DFT results

MgCdS2 (space group P4/mmm) by MACE-MPA-0 (machine-learned potential) → modulus of rigidity (Hill average) 37.34 GPa, Young's modulus (Voigt–Reuss–Hill average) 96.34 GPa, elastic stiffness c11 129.5 GPa, elastic stiffness c12 50.46 GPa, elastic stiffness c13 51.25 GPa, elastic stiffness c33 122.7 GPa
CdTi2C (space group R-3m) by PET-OMat-S (machine-learned potential) → modulus of rigidity (Hill average) 66.85 GPa, Young's modulus (Voigt–Reuss–Hill average) 167.6 GPa, elastic stiffness c11 254.4 GPa, elastic stiffness c12 66.29 GPa, elastic stiffness c13 47.58 GPa, elastic stiffness c33 199.7 GPa
Ca4Zr4O11 (space group Amm2) by MACE-MPA-0 (machine-learned potential) → modulus of rigidity (Hill average) 43.48 GPa, Young's modulus (Voigt–Reuss–Hill average) 115.7 GPa, VRH Poisson's ratio 0.331, longitudinal sound speed in the polycrystalline material 6.353 km/s, transverse wave speed c_T in a polycrystalline solid 3.196 km/s, elastic-constant Debye temperature T_D 438.6 K
CoNi2Ge (space group P4/mmm) by PET-OMat-S (machine-learned potential) → modulus of rigidity (Hill average) 90.35 GPa, Young's modulus (Voigt–Reuss–Hill average) 234.8 GPa, elastic stiffness c11 274.7 GPa, elastic stiffness c12 173.5 GPa, elastic stiffness c13 142.5 GPa, elastic stiffness c33 290.0 GPa
CaLi (space group Pm-3m) by PET-OMAD-S (machine-learned potential) → modulus of rigidity (Hill average) 8.78 GPa, Young's modulus (Voigt–Reuss–Hill average) 22.22 GPa, elastic stiffness c11 24.63 GPa, elastic stiffness c12 11.43 GPa, elastic stiffness c44 10.62 GPa, VRH Poisson's ratio 0.266
PdNi2Sn (space group P4/mmm) by PET-OMat-S (machine-learned potential) → modulus of rigidity (Hill average) 63.32 GPa, Young's modulus (Voigt–Reuss–Hill average) 167.6 GPa, elastic stiffness c11 226.1 GPa, elastic stiffness c12 121.5 GPa, elastic stiffness c13 130.8 GPa, elastic stiffness c33 205.4 GPa
InPd4BiSb2 (space group Cm), chemically ordered, Cm by PET-OMat-S (machine-learned potential) → modulus of rigidity (Hill average) 22.59 GPa, Young's modulus (Voigt–Reuss–Hill average) 62.64 GPa, frequency of the highest optical mode at Γ in the computed cell 190.7 1/cm, energy relative to the Imm2 ordering -6.858 meV atom⁻¹, VRH Poisson's ratio 0.387, longitudinal sound speed in the polycrystalline material 3.568 km/s
ordered In0.6Al0.4P0.8Sb0.2 (space group R3m) by SevenNet-l3i5 (machine-learned potential) → modulus of rigidity (Hill average) 34.16 GPa, Young's modulus (Voigt–Reuss–Hill average) 86.69 GPa, elastic stiffness c11 111.3 GPa, elastic stiffness c12 39.72 GPa, elastic stiffness c13 36.13 GPa, elastic stiffness c33 116.0 GPa
Au2SnBi (space group P-6m2), P-6m2 chemical order, 50% hetero-pairs by PET-OMat-S (machine-learned potential) → modulus of rigidity (Hill average) 10.56 GPa, Young's modulus (Voigt–Reuss–Hill average) 30.10 GPa, frequency of the highest optical mode at Γ in the computed cell 151.3 1/cm, energy relative to the P3m1 ordering 0.228 meV atom⁻¹, VRH Poisson's ratio 0.425, longitudinal sound speed in the polycrystalline material 2.606 km/s
ZnInGaSnN4 (space group Amm2), Cm chemical order, 50% hetero-pairs by PET-OMat-S (machine-learned potential) → modulus of rigidity (Hill average) 67.70 GPa, Young's modulus (Voigt–Reuss–Hill average) 173.0 GPa, frequency of the highest optical mode at Γ in the computed cell 605.3 1/cm, energy relative to the Pm ordering 14.89 meV atom⁻¹, VRH Poisson's ratio 0.278, longitudinal sound speed in the polycrystalline material 5.896 km/s
ordered Hf0.5Zr0.5SSe (space group P2/m) by r2SCAN+D3(BJ) → modulus of rigidity (Hill average) 25.28 GPa, Young's modulus (Voigt–Reuss–Hill average) 61.62 GPa, VRH Poisson's ratio 0.219
AlAs (space group Pa-3), on the lattice of GaAs by r2SCAN meta-GGA → modulus of rigidity (Hill average) 50.61 GPa, Young's modulus (Voigt–Reuss–Hill average) 123.8 GPa, elastic stiffness c11 139.3 GPa, elastic stiffness c12 42.11 GPa, elastic stiffness c44 51.98 GPa; vs measured: unstrained AlAs (F-43m): shear modulus = 44 GPa, Young's modulus = 116 GPa
MnAlPb (space group P4/nmm) by PET-OMat-S (machine-learned potential) → modulus of rigidity (Hill average) 32.63 GPa, Young's modulus (Voigt–Reuss–Hill average) 78.45 GPa, elastic stiffness c11 78.62 GPa, elastic stiffness c12 41.13 GPa, elastic stiffness c13 17.69 GPa, elastic stiffness c33 85.80 GPa
AgCu2TiSe4 (space group I-42m) by SevenNet-l3i5 (machine-learned potential) → modulus of rigidity (Hill average) 12.03 GPa, Young's modulus (Voigt–Reuss–Hill average) 33.64 GPa, elastic stiffness c11 65.85 GPa, elastic stiffness c12 49.50 GPa, elastic stiffness c13 49.72 GPa, elastic stiffness c33 64.52 GPa
Pt3Ag5 (space group R-3m) by EAM (force field) → modulus of rigidity (Hill average) 52.04 GPa, Young's modulus (Voigt–Reuss–Hill average) 141.8 GPa, elastic stiffness c11 277.1 GPa, elastic stiffness c12 148.3 GPa, elastic stiffness c13 121.3 GPa, elastic stiffness c33 224.3 GPa
Mg2NbN3 (space group C2/c) by PET-OMat-S (machine-learned potential) → modulus of rigidity (Hill average) 67.87 GPa, Young's modulus (Voigt–Reuss–Hill average) 175.5 GPa, VRH Poisson's ratio 0.293, longitudinal sound speed in the polycrystalline material 7.577 km/s, transverse wave speed c_T in a polycrystalline solid 4.102 km/s, elastic-constant Debye temperature T_D 585.8 K
rock-salt GeS (space group Fm-3m), at 2 GPa by rev-vdW-DF2 → modulus of rigidity (Hill average) 53.00 GPa, Young's modulus (Voigt–Reuss–Hill average) 128.2 GPa, elastic stiffness c11 201.8 GPa, elastic stiffness c44 34.75 GPa
BaCaZn2 (space group R3m) by PET-MAD-S 1.6 (machine-learned potential) → modulus of rigidity (Hill average) 7.36 GPa, Young's modulus (Voigt–Reuss–Hill average) 19.37 GPa, elastic stiffness c11 30.45 GPa, elastic stiffness c12 15.14 GPa, elastic stiffness c13 11.79 GPa, elastic stiffness c33 22.39 GPa
LaYRe2CSi2 (space group Cm) by PET-OMat-S (machine-learned potential) → modulus of rigidity (Hill average) 61.28 GPa, Young's modulus (Voigt–Reuss–Hill average) 156.9 GPa, VRH Poisson's ratio 0.281, longitudinal sound speed in the polycrystalline material 4.800 km/s, transverse wave speed c_T in a polycrystalline solid 2.651 km/s, elastic-constant Debye temperature T_D 334.4 K
HfZrPtS3Se3 (space group Cm) by PET-OMAD-S+D3(BJ) (machine-learned potential) → modulus of rigidity (Hill average) 30.59 GPa, Young's modulus (Voigt–Reuss–Hill average) 76.32 GPa, VRH Poisson's ratio 0.248
YSc4N5 (space group I4/m) by r2SCAN meta-GGA → modulus of rigidity (Hill average) 153.8 GPa, Young's modulus (Voigt–Reuss–Hill average) 367.0 GPa, elastic stiffness c11 400.0 GPa, elastic stiffness c12 98.05 GPa, elastic stiffness c13 102.9 GPa
InSeCl7 (space group P1) by PET-MAD-S 1.6+D3(BJ) (machine-learned potential) → modulus of rigidity (Hill average) 5.85 GPa, Young's modulus (Voigt–Reuss–Hill average) 14.81 GPa, VRH Poisson's ratio 0.266
RaBi2O6 (space group P-31m) by DFT (PBEsol) → modulus of rigidity (Hill average) 29.50 GPa, Young's modulus (Voigt–Reuss–Hill average) 77.98 GPa, elastic stiffness c11 147.3 GPa, elastic stiffness c12 80.28 GPa, elastic stiffness c13 42.93 GPa
WAs2 (space group I4/mcm) by SevenNet-l3i5 (machine-learned potential) → modulus of rigidity (Hill average) 52.78 GPa, Young's modulus (Voigt–Reuss–Hill average) 142.6 GPa, elastic stiffness c11 239.5 GPa, elastic stiffness c12 141.8 GPa, elastic stiffness c13 108.3 GPa, elastic stiffness c33 239.0 GPa
Fr2PtH4 (space group I4/mmm) by r2SCAN meta-GGA → modulus of rigidity (Hill average) 4.76 GPa, Young's modulus (Voigt–Reuss–Hill average) 12.76 GPa, elastic stiffness c11 15.50 GPa, elastic stiffness c12 10.98 GPa, elastic stiffness c13 11.00 GPa
Ti3Ag3Pd2 (space group R-3m) by SevenNet-l3i5 (machine-learned potential) → modulus of rigidity (Hill average) 34.81 GPa, Young's modulus (Voigt–Reuss–Hill average) 96.17 GPa, elastic stiffness c11 206.3 GPa, elastic stiffness c12 125.5 GPa, elastic stiffness c13 86.37 GPa, elastic stiffness c33 208.9 GPa
ordered CaCuCrTe0.5S2.5 (space group Pm) by r2SCAN meta-GGA → modulus of rigidity (Hill average) 31.53 GPa, Young's modulus (Voigt–Reuss–Hill average) 81.28 GPa, maximum spin magnetic moment on a single atom 3.015 Bohr magnetons, VRH Poisson's ratio 0.289, longitudinal sound speed in the polycrystalline material 4.989 km/s, transverse wave speed c_T in a polycrystalline solid 2.718 km/s
VMoAlGe3 (space group Cm) by MACE-MPA-0 (machine-learned potential) → modulus of rigidity (Hill average) 101.3 GPa, Young's modulus (Voigt–Reuss–Hill average) 246.1 GPa, VRH Poisson's ratio 0.214, longitudinal sound speed in the polycrystalline material 6.232 km/s, transverse wave speed c_T in a polycrystalline solid 3.758 km/s, elastic-constant Debye temperature T_D 500.4 K
YbPd5Al2 (space group I4/mmm) by DFT (PBEsol) → modulus of rigidity (Hill average) 59.48 GPa, Young's modulus (Voigt–Reuss–Hill average) 156.9 GPa, elastic stiffness c11 212.0 GPa, elastic stiffness c12 104.6 GPa, elastic stiffness c13 119.1 GPa, elastic stiffness c33 193.9 GPa
Al4P3Bi (space group I-42m), keeping the Ga4P3Bi lattice by r2SCAN meta-GGA → modulus of rigidity (Hill average) 44.50 GPa, Young's modulus (Voigt–Reuss–Hill average) 112.4 GPa, elastic stiffness c11 119.9 GPa, elastic stiffness c12 58.65 GPa, elastic stiffness c13 58.98 GPa
Lu2Si2O7 (lutetium pyrosilicate) (space group Fd-3m) by MACE-MPA-0 (machine-learned potential) → modulus of rigidity (Hill average) 119.8 GPa, Young's modulus (Voigt–Reuss–Hill average) 305.1 GPa, elastic stiffness c11 429.6 GPa, elastic stiffness c12 121.3 GPa, elastic stiffness c44 101.1 GPa, VRH Poisson's ratio 0.273; vs measured: Lu2Si2O7 (C2/m): Young's modulus = 178 GPa
Pt2CuAl4 (space group R-3m) by MACE-MPA-0 (machine-learned potential) → modulus of rigidity (Hill average) 42.05 GPa, Young's modulus (Voigt–Reuss–Hill average) 114.4 GPa, elastic stiffness c11 219.4 GPa, elastic stiffness c12 110.6 GPa, elastic stiffness c13 91.51 GPa, elastic stiffness c33 208.4 GPa